Computed values

[HSE06@PBE] Sn2SSe3 in Pc: computed band gap = 1.39 eV
[PBE] diamond-cubic Ge in Fd-3m, (111) surface, 16.4 Å film, hydrogen-capped: computed band gap = 0.31 eV
[PBE0@PBE] ordered Sr₀.₅Ca₁.₅HgSn in P-4m2: computed largest gap near E_F = 0.731 eV, computed energy of the lowest unoccupied state relative to the highest occupied state = 0.731 eV
[PBE] Ti₂NbAl₃ in P-3m1, tin on the aluminum site (Sn_{Al}) (11-fold site), substituted fraction x = 1/18: mean density of states in a window of roughly ±0.4 eV centred on E_F = 0.654 states/eV per atom
[PBEsol] Cu₃TaSeS₃ in R3m: max. Γ phonon freq. (computed cell) = 410.9 cm^-1, ΔE_mix vs. P-43m Cu₃TaS₄ and P-43m Cu₃TaSe₄ = -2.935 meV/atom
[rSCAN] ScZr in P3m1, neutral Sc vacancy (site 2 of 5), 40-atom cell, Sc-rich (remark: doubtful: it includes the strain energy of another functional's geometry): E_form = 2.40 eV
[PBE0@PBE] Si5GeN8 in Pm, C substituting for N (site 1 of 8), 1 in 16: computed energy of the lowest unoccupied state relative to the highest occupied state = 2.405 eV, net spin magnetization integrated over the cell = 1 μ_B, largest local magnetic moment (spin contribution) = 0.232 μ_B
[PBEsol] ordered CsCl₀.₅Br₀.₅ in P4/mmm, sulfur on the chlorine site (S_{Cl}), substituted fraction x = 1/8: ΔE_sub = 3.42 eV
[PBE] titanium orthosilicate(100) slab in Cmmm, film 9.4 angstroms in thickness: ionization potential (IP) = 7.45 eV
[PET-OMat-S (machine-learned potential)] Mo2SeTe3 in P3m1, Sb substituting for Te (site 3 of 3), 1 in 12 (remark: doubtful: it includes the strain energy of another functional's geometry): ΔE_sub = 0.91 eV
[PBEsol] ordered Zr₀.₅Ti₀.₅O₂ in Pmc2₁: mass density = 3.043 g cm⁻³, mean nearest-neighbour (NN) spacing = 1.896 Å, lattice constant a = 3.854 Å, unit-cell parameter b = 9.375 Å, lattice parameter c = 6.133 Å, average distance d_avg from Zr to the 5 nearest atoms = 2.024 Å [lab value: Zr0.5Ti0.5O2 (orthorhombic, Pbcn): density = 5.15 g/cm³ (theoretical density from unit cell)]
[PBEsol] D03 Fe₃Ga in Fm-3m: lattice constant a = 5.666 Å, mass density = 8.663 g cm⁻³, mean nearest-neighbour (NN) spacing = 2.454 Å, shortest interatomic distance = 2.454 Å [lab value: a = 5.812 Å]
[PBE] IrCo in R-3m, (11-20) surface, 6.5 Å film: electron work function = 4.33 eV
[PBE] In₅NAs₄ in R3m: cell volume per atom = 26.7 Å3/atom
[PBE] ordered Hf₀.₅Zr₀.₅NbO₄ in P-4m2, hydrogen on the oxygen site (H_{O}) (site 1 of 4), doped with 12.5% hydrogen: lattice parameter c = 10.23 Å, average distance from the dopant site to its 2 nearest neighbors = 2.042 Å, atomic volume change ΔΩ/Ω_0 = -2.173 %
[PBE] body-centered cubic vanadium metal, neutral single vacancy (Va_{V}), relative to the pure elements, supercell of 32 atoms: E_form = 2.38 eV [lab value: V (Im-3m): vacancy formation energy = 2.1 eV (monovacancy formation enthalpy, positron annihilation)]
[PBE+D3] Sn2GeSe6 in C2/m, sheet, 3 layers: electron affinity χ = 5.50 eV
[MACE-MPA-0 (machine-learned potential)] TiTaSi₄(010) slab in Amm2, film 5.3 angstroms in thickness: surface energy γ = 2.09 J/m2
[LDA] Y₂Ni₂SiTe(11-20) slab in R3m, film 8.6 angstroms in thickness: surface energy γ = 1.48 J/m2
[r2SCAN+SOC] ThReB₄(010) slab in Cmmm, film 9.5 angstroms in thickness: computed band gap = 0.00 eV
[rev-vdW-DF2] rock-salt InP in Fm-3m, (110) surface, 9.8 Å film: electron work function = 4.84 eV [lab value: InP (F-43m): work function = 4.65 eV ((110) face)]
[PBE] ordered PdGe₀.₅Si₀.₅ in Pmn2₁: mean density of states in a window of roughly ±0.2 eV centred on E_F = 0.259 states/eV per atom
[r2SCAN] ordered PbGe₂.₅Si₂.₅ in P3m1, neutral hydrogen at an interstitial site (Hᵢ), relative to the pure elements, supercell of 36 atoms: E_form = 1.11 eV
[PET-OMat-S+D3(BJ) (machine-learned potential)] Td-WSe2 in Pmn21: cell volume per atom = 20.4 Å3/atom [lab value: WSe2 (P63/mmc): volume = 20.15 Å³/atom (diffraction)]
[LDA] Ti₃Te₂SSe₃, sheet: mean density of states in a window of roughly ±0.4 eV centred on E_F = 0.419 states/eV per atom
[PBEsol] CoCdAs(100) slab in P4/nmm, film 4.0 angstroms in thickness: mean density of states in a window of roughly ±0.2 eV centred on E_F = 0.973 states/eV per atom, electron spin polarization in an energy window around E_F = -45.80 %, largest local magnetic moment (spin contribution) = 0.791 μ_B
[LDA] ordered InSb₀.₇₅As₀.₂₅ in P-43m: E_form = -0.12 eV/atom
[PBEsol] Ti₆GaAl₅ in C2/m, neutral missing aluminum atom (v_{Al}) (site 1 of 3), supercell size: 36 atoms: mean density of states in a window of roughly ±0.4 eV centred on E_F = 0.894 states/eV per atom
[r2SCAN+SOC] W3Ge2Si4 in C2/m, (100) surface, 6.0 Å film: mean density of states in a window of roughly ±0.2 eV centred on E_F = 0.361 states/eV per atom
[HSE06@PBE] Bi₂SbAsSeTe₅ in Pm, sheet, 2 layers thick: computed band gap = 0.63 eV
[r2SCAN] CoNi₆(100) slab in C2/m, film 5.0 angstroms in thickness: electron work function = 4.63 eV
[r2SCAN] In2AlP2As in Imm2, neutral As vacancy, 30-atom cell: average outward displacement of the defect's nearest neighbors = -0.104 Å, largest host-atom relaxation distance = 0.479 Å